{"compound": "B6Na3O13V", "space_group": "#19", "method": "rVV10", "computed energy band gap [eV]": 3.3}
{"compound": "tetragonal iron(II) telluride", "space_group": "#129", "method": "revTPSS", "computed energy band gap [eV]": 0.0}
{"compound": "tetragonal lanthanum oxychloride", "method": "revPBE", "computed energy band gap [eV]": 4.2}
{"compound": "2H-tin(IV) sulfide", "space_group": "#164", "method": "PBE0", "computed energy band gap [eV]": 3.2, "lab value": "band gap = 2.14 eV (300 K, optical absorption)"}
{"compound": "CsDyTe3Zn", "space_group": "#63", "method": "DFT-LDA", "remark": "4f levels left out", "computed energy band gap [eV]": 1.1, "lab value": "band gap = 2.12 eV (orthorhombic, approximate)"}
{"compound": "BaNaO9P3", "space_group": "#19", "system": "at the r2SCAN geometry", "method": "G0W0@r2SCAN", "computed energy band gap [eV]": 9.3}
{"compound": "rubidium carbonate", "space_group": "#14", "method": "GGA-PBEsol", "computed energy band gap [eV]": 3.5}
{"compound": "sodium trititanate", "space_group": "#11", "system": "at the r2SCAN geometry", "method": "HISS", "computed energy band gap [eV]": 5.6, "lab value": "optical gap = 3.7 eV (pristine, undoped, UV-vis diffuse reflectance)"}
{"compound": "PbCuAsS3", "space_group": "Pmn21", "system": "on the r2SCAN structure", "method": "an optimally tuned hybrid with spin-orbit coupling", "computed energy band gap [eV]": 1.4, "lab value": "band gap = 1.33 eV (295 K)"}
{"compound": "tetragonal PTO", "space_group": "#99", "system": "at the r2SCAN geometry", "method": "DD-RSH-CAM with spin-orbit coupling", "computed energy band gap [eV]": 3.8}
{"compound": "ErPdSb", "space_group": "F-43m", "method": "r2SCANh", "remark": "4f levels left out", "computed energy band gap [eV]": 0.6, "lab value": "band gap = 0.28 eV (polycrystal, Arrhenius slope of high-temperature resistivity)"}
{"compound": "chalcopyrite ZnSnAs2", "space_group": "I-42d", "system": "on the r2SCAN+rVV10 structure", "method": "LC-ωPBE", "computed energy band gap [eV]": 4.8, "lab value": "band gap = 0.7 eV"}